crystal  space group  case  method  computed minimum vertical band gap [eV]  measured
gallium(III) phosphide  P6<sub>3</sub>mc  cell parameters taken from GaAs  DFT-LDA  0.824  GaP (P63mc): band gap = 2.19 eV (nanostructure, film, 10 K, photoluminescence excitation)
lead monoxide  Pmn2<sub>1</sub>  +1.5% (010) biaxial strain, out-of-plane dimension fixed  HSE06@PBE  2.769  unstrained PbO (P4/nmm): smallest direct gap = 2.84 eV (300 K, optical absorption)
gamma-TaNO  -  (001) plane strained biaxially by +1.6%  PBE0@PBE  4.363  unstrained TaNO (C2/m): smallest direct gap = 2.59 eV (powder, optical)
villiaumite (sodium fluoride)  -  -2% uniaxial strain parallel to [110]  r2SCAN meta-GGA  6.983  unstrained NaF (NaCl structure, Fm-3m): band gap = 11.6 eV
Sc<sub>2</sub>SeTe<sub>2</sub>  R3m  -  GW (G₀W₀@PBE)  2.261  -
GeBi4Te7  P-3m1  -2.25% uniaxial strain along [1-100]  GLLB-SC  0.864  unstrained GeBi4Te7 (P-3m1): band gap = 0.21 eV (powder, temperature dependence of resistivity in the intrinsic region)
4H-Ge  P63/mmc  -1% biaxial strain in the (0001) plane  HSE06 hybrid DFT  0.655  -
ordered Ge<sub>1.5</sub>Si<sub>1.5</sub>N<sub>4</sub>  C2  (010) plane strained biaxially by +2%  DFT-LDA  2.657  -